* monoclinic W2Ta2S3Se5 (Pm, monoclinic): HSE06+D3(BJ) density of states within about 0.4 eV of the Fermi energy 0.308 states/eV per atom
* CaAgCu2Ni2 (Imm2): DFT (r2SCAN) incompressibility 116 GPa
* trigonal Ir2Sr4O9 (P-3m1, trigonal): DFT (r2SCAN) atomic volume 14.6 Å³/atom
* triclinic SnPd2BaSb (P-1, triclinic), calcium on the barium site, 1 in every 6 substituted: DFT (r2SCAN) density of states within about 0.4 eV of the Fermi energy 0.482 states/eV per atom
* hexagonal Sn3Pt2 (P6_3/mmc, hexagonal), tungsten on the tin site (10-fold site), doped with 5.56% tungsten: r2SCAN+rVV10 density of states within about 0.4 eV of the Fermi energy 0.348 states/eV per atom
* monoclinic Ni2Co5 (C2/m, monoclinic): DFT (PBEsol) atomic volume 10.4 Å³/atom
* trigonal TaZr2SiC4 (P3m1, trigonal), (11-20) facet, 8.5 Å thick film: PET-MAD-S 1.6 (machine-learned potential) surface formation energy 1.73 J m⁻²
* rhombohedral Pt3MgO8 (R-3m, rhombohedral), 2D slab, layer number N = 1: r2SCAN+D3(BJ) cleaving energy 0.44 J m⁻²
* orthorhombic Al2Cu12MgLi (Imm2, orthorhombic): DFT (PBEsol) formation enthalpy -0.13 eV/atom
* tetragonal SnPb4Te5 (I4/mmm, tetragonal), (100) facet, 9.1 Å thick film: DFT (LDA) electron affinity χ 4.18 eV
* wurtzite CdTe (P63mc): hybrid DFT (HSE06) computed largest eigenvalue gap in the neighborhood of the Fermi level 1.582 eV, computed E_LUMO − E_HOMO 1.582 eV [measured: CdTe (P63mc): band gap = 1.47 eV (film, UV-Vis absorption)]
* Pt5PdGe2Si (Amm2), (010) surface, 11.4 Å film: DFT (PBEsol) electron work function 5.02 eV